Calculated properties

B1 AlN / GGA-PBEsol / density 4.083 g/cm3 / average nearest-neighbour interatomic distance 2.027 Å / lattice constant a 4.055 Å / mean bond length between the Al site and its 6 nearest neighbours 2.027 Å; vs experimental value: a = 4.045 Å (powder); AlN (P63mc): density = 3.23 g/cm³ (298 K)
AlF<sub>4</sub>K (I-4m2) / GGA-PBE / bulk modulus 18 GPa
NaNdO<sub>6</sub>Zr<sub>2</sub> (Fm-3m), at p = 20 GPa / LAK / electronic DOS in a window of about ±0.2 eV centered on the Fermi energy 0.823 states/eV per atom / spin polarization P close to the Fermi level 92.78 % / largest local spin magnetic moment μ<sub>spin</sub> 2.924 Bohr magnetons
PtS<sub>4</sub>Ta (P2/m), using the VPtS<sub>4</sub> cell parameters / LDA / density of states at the Fermi level 0.676 states/eV per atom
Ba<sub>2</sub>O<sub>6</sub>SnTi (P4mm), using the Pb<sub>2</sub>TiSnO<sub>6</sub> cell parameters / rVV10 / elastic modulus C<sub>11</sub> 228.1 GPa / elastic modulus C<sub>12</sub> 159.0 GPa / elastic modulus C<sub>13</sub> 91.40 GPa / elastic modulus C<sub>33</sub> 35.26 GPa / elastic modulus C<sub>44</sub> 66.17 GPa
AlTaO4 (Cmmm) / GGA-PBE / electron effective mass 0.84 m0
FeNi<sub>2</sub>Pt (Pmma), ε<sub>biax</sub> = +1.5% in the (100) plane / EAM (force field) / energy difference ΔE with respect to the unstrained lattice 4.390 meV per atom / average in-plane normal stress (+ tensile, − compressive) 3.972 GPa
O<sub>2</sub>TeY<sub>2</sub> (I4/mmm) / revPBE / hole effective mass m<sub>h</sub>* harmonically averaged over directions 0.417 m0
Al<sub>3</sub>As<sub>2</sub>Sb (Cm) / r2SCAN+D4 / hole effective mass m<sub>h</sub>* harmonically averaged over directions 0.253 m0
Ge<sub>2</sub>SSe (Pmn2<sub>1</sub>) / rVV10 / lattice constant a 3.834 Å / lattice constant b 10.99 Å / unit cell dimension c 4.478 Å / density 4.511 g/cm3 / average nearest-neighbour interatomic distance 2.540 Å / shortest Ge–X distance (X in the first shell) 2.475 Å
M-type LuO<sub>4</sub>Ta, ε<sub>biax</sub> = -1.5% in the (010) plane / CHGNet 0.3.0 (machine-learned potential) / energy difference ΔE with respect to the unstrained lattice 5.611 meV per atom / average in-plane normal stress (+ tensile, − compressive) -5.121 GPa
PtSSe, atomically thin sheet, biaxially strained in plane by -1.5% / r²SCAN / conduction band minimum below the vacuum level 4.40 eV
CuAu-ordered AsGa<sub>2</sub>Sb / PBE0 / computed electronic band gap 1.12 eV; vs experimental value: GaAs0.5Sb0.5 (alloy, F-43m): band gap = 0.81 eV
AlOs<sub>2</sub>W (Fm-3m) / GGA-PBEsol / electronic DOS in a window of about ±0.2 eV centered on the Fermi energy 0.682 states/eV per atom / Fermi-surface average of v<sub>F</sub> 3.431 10⁵ m/s
HfN<sub>2</sub>Ti (P4/mmm) / RPBE / average volume per atom 11.0 Å³/atom
CaIn2 (P63/mmc), +1.2% biaxial strain in the (0001) plane / r²SCAN / electronic DOS in a window of about ±0.2 eV centered on the Fermi energy 0.137 states/eV per atom / energy difference ΔE with respect to the unstrained lattice 2.838 meV per atom / average in-plane normal stress (+ tensile, − compressive) 1.378 GPa